In2MoO4(TeO3)2 (P21/c)
functional: r2SCAN+rVV10
atomic volume: 13 A^3/atom
lab value: volume = 13.66 Å³/atom (293 K, diffraction)

Sr3InCrO6 (R-3c)
functional: r2SCAN+U
atomic volume: 14 A^3/atom

Nb3SeI7 (P3m1)
functional: r2SCAN+rVV10
atomic volume: 31 A^3/atom

YRh3B2 (P6/mmm)
functional: DFT (r2SCAN)
atomic volume: 13 A^3/atom

Sc1.25Zr3.75Sn3 (P63/mcm), random alloy
functional: DFT (r2SCAN)
atomic volume: 23 A^3/atom

MgGexSi1−xAs2 (x = 0.125) (I-42d), substitutionally disordered alloy
functional: DFT (r2SCAN)
atomic volume: 24 A^3/atom

Nb3VO8 (Cm)
functional: DFT (r2SCAN)
atomic volume: 13 A^3/atom

Ba2Cu2CrF12 (P-1)
functional: DFT (r2SCAN)
atomic volume: 13 A^3/atom